First-principles data

According to PBEsol, B1 C1 Li2 (No. 160) has an average volume per atom of 9.8 Å³ per atom. At the r2SCAN level, O5 Ta1 V1 (No. 62) shows an average volume per atom of 16.4 Å³ per atom. Experiment gives it a volume of 16.19 Å³/atom (diffraction). According to r2SCAN, B1 Cu1 S4 Sr1 (No. 140) has a formation energy ΔEcp relative to the most competing phases of 28 meV per atom. At the HSE06 level, NaMoO2 (P-1) shows an average volume per atom of 10.5 Å³ per atom. According to r²SCAN+U, Ba1 Cu10 O6 (No. 94) has an average volume per atom of 14.5 Å³ per atom. At the r²SCAN+DMFT at 600 K with a fixed double counting, paramagnetic, with an assumed rate for phonons level, Al3 Fe2 Li1 Ru6 (No. 71) (double counting: fixed, bands: r2scan, kelvin: 600) (remark: with mostly assumed scattering) shows a DMFT resistivity at 600 K of 57 micro-ohm cm and a DFT+DMFT thermopower S(600 K) of 28 μV K⁻¹. According to r2SCAN, Al2Si (Immm) has a heat of formation of 0.20 eV atom⁻¹. According to r2SCAN, Cs1 Ir4 O24 Rb3 Ta4 (No. 149) (remark: the magnetic order is undecided) has a magnetization M of 0.00 Bohr magnetons per atom. At the AMSET without the carriers' screening of phonons (r²SCAN's bands fitted to HSE06's, with spin-orbit coupling) level, Ag3InGa2Se6 (I-4) shows an AMSET electron drift mobility at T = 600 K of 227 cm²/Vs, an AMSET power factor at 600 K and optimal electron doping of 5.3 μW/(cm K²), a thermoelectric power from AMSET for 10¹⁹ electrons/cm³ at 600 K of -142 μV K⁻¹, a zT_max (n-type, 600 K, assumed κ_lat) of 0.26, an AMSET electron mobility along the second-best axis at 600 K of 225 cm²/Vs and an inverse electron lifetime due to polar phonons in the impurity-free crystal at 600 K of 53.4 per ps. At the r2SCAN level, NiZn2 (Pnma) shows a magnetization M of 0.00 Bohr magnetons per atom. At the HSE06 level, La1 Lu1 Sc2 Te6 (No. 36) shows a computed direct gap Eg^dir of 1.87 eV, a density of 5.61 g cm⁻³ and a formation energy ΔEcp relative to the most competing phases of 18 meV per atom. According to r2SCAN, B1 Lu3 N1 (No. 166) has an average volume per atom of 17.3 Å³ per atom. According to r2SCAN, KHgC4 (P6/mmm) has a B0 of 63 GPa. At the r²SCAN+rVV10 level, As3 Cd3 Ge1 Hg3 S12 Tl1 (No. 146) shows a computed band gap of 2.26 eV. According to HSE06, O8 Pd6 Zr1 (No. 225) has a computed band gap of 2.77 eV. According to r2SCAN, Cd1 Ge4 S1 Si4 (No. 160) (temperature: 300) has a lattice thermal conductivity along [001] at room temperature obtained by solving the BTE with r2SCAN force constants of 6.88 W/mK and a r2SCAN gain in phonon thermal conductivity at room temperature with all elements monoisotopic of 19.2 %.